First-principles data

With r2SCAN, we obtain for TlGaF6 (R-3) (remark: without LO-TO splitting) a highest zone-center phonon frequency of 595 cm⁻¹.
Calculations on KInSe (Cmcm) with PET-OMat-S (machine-learned potential) (remark: without LO-TO splitting) yield a highest zone-center phonon frequency of 153 cm⁻¹.
With rVV10, we obtain for BiAsTe (C2/m) (under 1 GPa pressure) (remark: without LO-TO splitting) a highest zone-center phonon frequency of 206 cm⁻¹.
With PBEsol, we obtain for Mg5CdPt4Au2 (I4/mmm) (at 5 GPa) (remark: without LO-TO splitting) a highest zone-center phonon frequency of 336 cm⁻¹.
Calculations on Y2Pt2Sn (Immm) with r2SCAN (remark: without LO-TO splitting) yield a highest zone-center phonon frequency of 182 cm⁻¹.
With HSE12, we obtain for RbNa4CuO2Se (P4/mmm) (remark: without LO-TO splitting) a highest zone-center phonon frequency of 664 cm⁻¹.
With PBEsol, we obtain for BaB2ZrS3O3 (P1) (remark: without LO-TO splitting) a highest zone-center phonon frequency of 1227 cm⁻¹.
Calculations on cadmium hafnate (R-3) (ε_biax = +1.6% in the (10-10) plane) with HSE06 (remark: without LO-TO splitting) yield a highest zone-center phonon frequency of 648 cm⁻¹.
Calculations on TiCoZn (Cmcm) (in the unit cell of ZrCoZn) with PBEsol (remark: without LO-TO splitting) yield a highest zone-center phonon frequency of 250 cm⁻¹.
Calculations on BaRu2GeP (I4mm) with HSE06 (remark: without LO-TO splitting) yield a highest zone-center phonon frequency of 378 cm⁻¹.
With PET-OMat-S (machine-learned potential), we obtain for alpha-TiAu (under uniaxial strain of +1.6% in the [001] direction) (remark: without LO-TO splitting) a highest zone-center phonon frequency of 274 cm⁻¹.
Calculations on In2AlN3 (P3m1) (under 10 GPa pressure) with r2SCAN (remark: without LO-TO splitting) yield a highest zone-center phonon frequency of 811 cm⁻¹.
Calculations on In2GaNAs2 (I-4m2) with r2SCAN (remark: without LO-TO splitting) yield a highest zone-center phonon frequency of 418 cm⁻¹.
Calculations on Mo2TiS3Se3 (R3) (in the unit cell of Zr2TiS3Se3) with r2SCAN+rVV10 (remark: without LO-TO splitting) yield a highest zone-center phonon frequency of 293 cm⁻¹.
Calculations on ordered CdSe0.5Te0.5 (I-42d) (under 0.5 GPa pressure) with r2SCAN (remark: without LO-TO splitting) yield a highest zone-center phonon frequency of 182 cm⁻¹.
With vdW-DF2, we obtain for LiAlS2 (R-3m) (remark: without LO-TO splitting) a highest zone-center phonon frequency of 585 cm⁻¹.
With PET-OMat-S (machine-learned potential), we obtain for SnGeSe4 (P-42c) (remark: without LO-TO splitting) a highest zone-center phonon frequency of 289 cm⁻¹.
Calculations on GaBP2 (P3m1) (+3% biaxial strain in the (0001) plane, other dimensions held) with PET-OMAD-S+D3(BJ) (machine-learned potential) (remark: without LO-TO splitting) yield a highest zone-center phonon frequency of 708 cm⁻¹.
Calculations on IrRhZnAl (F-43m) (ε_biax = -2.4% in the (110) plane) with HSE06 (remark: without LO-TO splitting) yield a highest zone-center phonon frequency of 358 cm⁻¹.
Calculations on L12 Pt3Ag (Pm-3m) (under uniaxial strain of -0.8% in the [001] direction) with LDA (remark: without LO-TO splitting) yield a highest zone-center phonon frequency of 219 cm⁻¹.
With vdW-DF2, we obtain for LiLuS2 (R-3m) (remark: without LO-TO splitting) a highest zone-center phonon frequency of 287 cm⁻¹.
With MACE-MPA-0 (machine-learned potential), we obtain for Ta3Pd (Pm-3n) (remark: without LO-TO splitting) a highest zone-center phonon frequency of 123 cm⁻¹.
With LDA, we obtain for palladium diselenide (P2_1/c) (+2% biaxial (001) strain at constant perpendicular cell length) (remark: without LO-TO splitting) a highest zone-center phonon frequency of 239 cm⁻¹. Experimentally, unstrained PdSe2 (orthorhombic puckered pentagonal layered, Pbca) has a highest zone-centre phonon of 271.5 cm⁻¹ (300 K, Raman).
With r2SCAN, we obtain for cesium lead tribromide (I4/mcm) (remark: without LO-TO splitting) a highest zone-center phonon frequency of 156 cm⁻¹.